lithium thioindate (LiInS2) (space group R-3m) was studied in r2SCAN+rVV10, where its enthalpy of formation equals -1.12 eV per atom.
Neutral V_Te in ScInTe3 (space group R3m) was studied in r2SCAN+rVV10, where its total magnetic moment difference (cell with one vacancy minus perfect cell) equals 0.00 μ_B.
Ti4WC5 (space group I4/m) was studied in r2SCAN, where its V/N equals 10.1 Å³/atom.
Within r2SCAN, the SrPd2Tl2(113) surface (space group Pnma) is found to have an E_surf of 0.67 J m⁻².
The (112) surface of LaNiRhGa2 (space group P4/nmm) (no spin) was studied in r2SCAN, where its E_surf equals 1.30 J m⁻².
Within HSEsol, Ag4Zn7In4AsTe16 (space group I-4) is found to have a magnetization M of 0.00 μB per atom.
Within r2SCAN, CaGa2 (space group P63/mmc) is found to have a volumetric mass density of 4.74 g/cm3, a decomposition energy (negative if stable) of -36 meV per atom, a cohesive energy of the solid of 3.19 eV per atom and a DOS at EF of 0.09 per eV per atom.
6H-BaTcO3 (space group P63/mmc) was studied in r2SCAN+rVV10, where its magnetization M equals 0.00 μB per atom.
Within r2SCAN, YW15Rh48 (space group Fmm2) is found to have a rigidity modulus of 145 GPa and a modulus of elasticity in tension of 374 GPa.
the Hg8Cd7PtO16(20-1) surface (space group C2/m) was studied in r2SCAN (remark: perhaps lowered by a distortion), where its E_surf equals 0.49 J m⁻².
Within r2SCAN, Hg2CdTe2Se (space group P3m1) is found to have a V/N of 33.2 Å³/atom.
Sr2SiTe2S2 (space group P21/m) was studied in r2SCAN+rVV10, where its magnetization M equals 0.00 μB per atom.
Within r2SCAN0, Bi11GaF36 (space group C2) is found to have a computed Eg^dir of 7.56 eV, a volumetric mass density of 8.21 g/cm3 and a decomposition energy (negative if stable) of 33 meV per atom.
Mn5SiB2 (space group I4/mcm) was studied in r2SCAN, where its largest local moment equals 2.39 μ_B, its magnetisation μ0M equals 1.39 T, its magnitude of the spin polarization at the Fermi level equals 44 % and its energy of the lowest non-ferromagnetic order relative to the ferromagnetic state equals 56 meV per magnetic atom. Measurements on it find a saturation moment per atom of 0.7664 μB (polycrystal, 5 K, SQUID magnetometry).
Within r2SCAN, the Sc3PN(101) surface (space group Pnma) is found to have an E_surf of 1.39 J m⁻².
Cu2ZnIn2S5 (space group C2221) was studied in r2SCAN+rVV10, where its V/N equals 20.6 Å³/atom.